Computed values

Formula  Symmetry  Case  Method  Remark  Result  measured
AsCdNTh  No. 166  -  PBEsol  -  average volume per atom 20 Å3/atom  -
wurtzite GaP  No. 186  under biaxial strain of -1.5% in the (11-20) plane  GW (G0W0@HSE06)  -  calculated band gap 2.1 eV  GaP (wurtzite, P63mc): band gap = 2.13 eV (nanostructure, 4 K)
Br3Cl3Hg4I2  No. 42  -  r²SCAN+D3(BJ)  -  mean Cl–neighbor distance (2 nearest neighbors) 2.560 Å  -
Br6GaRb2Y  No. 148  -  PET-OMAD-S (machine-learned potential)  -  average volume per atom 36 Å3/atom  -
MgCdSc8Zr2  I4/mmm  +1.6% biaxial strain in the (110) plane  AM05  -  density of states within about 0.4 eV of the Fermi energy 1.492 states/eV per atom  -
Ba3La2O9Y2  No. 146  -  MGGAC  -  electron band mass 0.64 m_e  -
CdHg4Zn3Te8  R3m  -  r²SCAN+D3(BJ)  doubtful: the gap is so narrow that the bands may be inverted  reciprocal of the direction-averaged inverse hole effective mass 0.068 m_e  -
AuSi  Immm  on the lattice of CuSi  PBEsol  -  density of states within about 0.2 eV of the Fermi energy 0.184 states/eV per atom; average vF 8.746 10⁵ m/s  -
Ge2HgNiY  No. 119  under biaxial strain of +2.25% in the (001) plane  r2SCAN  -  lattice parameter along the a axis 4.231 Å; cell parameter along the c axis 10.61 Å; D_calc 8.631 g/cm^3; mean nearest-neighbour distance 2.637 Å; distance from mercury to the closest atom in its first coordination shell 2.561 Å; longest Hg bond length in the first coordination shell 2.561 Å  -
CaGe8Mg3  No. 166  -  r2SCAN  -  density of states within about 0.4 eV of the Fermi energy 0.183 states/eV per atom  -
Ag4PdPtY6  No. 139  -  MACE-MPA-0 (machine-learned potential)  -  E_f -0.6 eV per atom  -
BiF4Fr2H2Na  No. 139  -  r²SCAN+D3(BJ)  -  lowest zone-centre optic mode frequency (negative when imaginary) 53.84 cm⁻¹; mean electronic dielectric constant ε∞ 3.070; isotropically averaged refractive index n(λ → ∞) 1.752; optical anisotropy Δn (ne − no) 0.177  -
LiRhSiTi  No. 216  -  AM05  without LO-TO splitting  highest Γ-point phonon frequency 491 cm⁻¹  -
Al3CoMn2  No. 123  -  MVS  doubtful  net spin moment 0.9 μB/atom  -
GaHfSc2  No. 123  -  SG4  without LO-TO splitting  highest Γ-point phonon frequency 209 cm⁻¹  -
ordered Ga0.5Al0.5Se  No. 62  -  DD-r²SCANH  -  calculated direct band gap 2.435 eV  -